Q: What does MEAM (force field) give for δ-Pd2Al3?
A: The volume is 14.8 Å³ per atom.

Q: What does r2SCAN+SOC give for Pd3Cu in No. 47?
A: The DOS within ~0.2 eV of EF is 1.403 states/eV per atom and the average vF is 2.327 10⁵ m/s.

Task: estimate the DFT-PBEsol result for PtAl4Sn in No. 123.
Answer: ρλ product along [001] 15.40 10⁻¹⁶ Ω m²

In experiments on NbS (P-6m2), the volume is 15.55 Å³/atom (diffraction).
Task: estimate the optB86b-vdW result for NbS in No. 109.
Answer: volume 15.7 Å³ per atom

Task: estimate the HSE12s result for TaNiSi in F-43m (at 5 GPa).
Answer: lowest optical phonon frequency at Γ (imaginary shown as negative) 251.3 cm⁻¹

When CaNbNO2 (perovskite, Pnma) is measured, the band gap is 2.0 eV.
Q: What does DFT-HSE06 give for CaNbNO2 in No. 99?
A: The calculated band gap is 3.35 eV.

Experiment gives unstrained BaO (Fm-3m) a highest zone-centre phonon of 146 cm⁻¹ (infrared TO mode).
Task: estimate the rigid-ion Morse (force field) result for B8 BaO (-3% isotropic strain within the (11-20) plane) (remark: without LO-TO splitting).
Answer: highest optical phonon frequency at Γ 488 cm⁻¹

When GaP (P63mc) is measured, the band gap is 2.19 eV (nanostructure, film, 10 K, photoluminescence excitation).
Task: estimate the DFT-PBEsol result for wurtzite GaP (under 1 GPa pressure).
Answer: calculated direct band gap 1.330 eV

Measurements on B (phase not stated) at ambient pressure find a Poisson's ratio of 0.089, a longitudinal speed of sound of 13.9 km/s, a transverse speed of sound of 9 km/s and a Debye temperature of 1219 K (calorimetric, crystalline, Debye fit 60-150 K).
Task: estimate the DFT-PBEsol result for alpha-B in No. 166 (under 10 GPa pressure).
Answer: C33 670.7 GPa, C44 211.8 GPa, Poisson's ratio from the Hill-averaged bulk and shear moduli 0.165, longitudinal wave speed cL in a polycrystal 14.50 km s⁻¹, transverse elastic wave velocity in the polycrystal 9.186 km s⁻¹ and elastic Debye temperature θD 1583 K

Task: estimate the DFT-r2SCAN result for SiGe5 in Imm2.
Answer: volumetric mass density 4.854 g/cc, nearest-neighbor distance averaged over all atoms 2.420 angstrom, a-axis lattice constant 3.982 angstrom, unit cell dimension b 11.94 angstrom, lattice parameter c 5.630 angstrom and average of the 4 shortest interatomic distances from the Si site 2.408 angstrom

Q: What does DFT-PBEsol give for ordered MgS0.5Se0.25Te0.25 in No. 99?
A: The formation energy is -1.20 eV/atom.

Task: estimate the DFT-PBEsol result for Li6YLuSb4 in No. 12.
Answer: formation energy -0.83 eV/atom

Task: estimate the DFT-PBEsol result for ScZr3N4 in Cmmm.
Answer: bulk resistivity at room temperature 13.2 micro-ohm cm

Task: estimate the HSE06+D3(BJ) result for PtZr2S3Se3 in P3m1.
Answer: lowest optical phonon frequency at Γ (imaginary shown as negative) 30.56 cm⁻¹

Task: estimate the DFT-HSE06 result for VPb2Cl6 in No. 12.
Answer: calculated band gap 2.64 eV

Q: What does DFT (LDA) give for Sc2ZnAl3 in No. 166 (+1.5% isotropic strain within the (0001) plane)?
A: The volume is 17.0 Å³ per atom.

Task: estimate the PET-OMat-S (machine-learned potential) result for CrMn2Ga in No. 225 (+2.4% isotropic strain within the (001) plane).
Answer: lowest optical phonon frequency at Γ (imaginary shown as negative) 135.1 cm⁻¹

Task: estimate the BEEF-vdW result for ordered Pd2Si0.5Ge0.5 in No. 74.
Answer: formation energy -0.50 eV/atom

Task: estimate the optB86b-vdW result for MoRh2Zn in No. 47.
Answer: volume 14.1 Å³ per atom

Task: estimate the DFT (LDA) result for Si4C3Ge in No. 25 (under 12 GPa pressure).
Answer: volume 11.4 Å³ per atom

Task: estimate the DFT-r2SCAN result for Sc2ZrN3 in No. 71.
Answer: formation energy -2.16 eV/atom

Q: What does DFT-PBEsol give for Y2NiZn in No. 123?
A: The a-axis lattice constant is 3.420 angstrom, the lattice parameter c is 6.881 angstrom, the volumetric mass density is 6.229 g/cc and the nearest-neighbor distance averaged over all atoms is 2.940 angstrom.

In experiments on BN (hexagonal layered, P63/mmc), the smallest direct gap is 6.36 eV (film, 300 K, photocurrent excitation spectroscopy).
Q: What does DFT-HSE06 give for rhombohedral BN (+1.5% isotropic strain within the (0001) plane)?
A: The calculated direct band gap is 6.004 eV.

Q: What does DFT-r2SCAN give for Co2PbGe2 in No. 164?
A: The DOS within ~0.2 eV of EF is 0.637 states/eV per atom.

Task: estimate the DFT-r2SCAN result for wurtz-stannite Cu2ZnSiS4 (remark: without LO-TO splitting).
Answer: highest optical phonon frequency at Γ 516 cm⁻¹

Q: What does DFT-HSE06 give for VTiCN in No. 166 (remark: doubtful: it includes the strain energy of another functional's geometry)?
A: The formation energy is -1.14 eV/atom.

Task: estimate the DFT-PBEsol result for ordered Sc0.5In0.5N in No. 115 (uniaxial strain ∥ [001]: -1.5%).
Answer: volume 14.7 Å³ per atom

Q: What does DFT-PBEsol give for LiZn2GaO4 in No. 121?
A: The elastic Debye temperature θD is 434.1 K.

Task: estimate the MACE-MPA-0 (machine-learned potential) result for KNaLiSb in No. 160.
Answer: Voigt–Reuss–Hill shear modulus 9.92 GPa, E_Hill 24.46 GPa, C11 36.41 GPa, C12 9.74 GPa, C13 7.07 GPa and C33 21.64 GPa

Task: estimate the DFT-PBEsol result for ZrNbC in No. 160.
Answer: formation energy -0.57 eV/atom

Q: What does DFT-PBEsol give for Ba2MgIn3 in No. 8?
A: The longitudinal wave speed cL in a polycrystal is 3.273 km s⁻¹, the transverse elastic wave velocity in the polycrystal is 1.912 km s⁻¹ and the elastic Debye temperature θD is 199.7 K.

Q: What does DFT-PBEsol give for InAl2P3 in P3m1 (at 3 GPa)?
A: The lowest optical phonon frequency at Γ (imaginary shown as negative) is 57.26 cm⁻¹, the mean κ_lat (T = 300 K) is 27.87 W/(m K), the lattice thermal conductivity κ⊥ (normal to c) at room temperature is 32.91 W/(m K), the κL,c(300 K) is 17.77 W/(m K) and the average κL at room temperature (isotopically pure) is 27.92 W/(m K).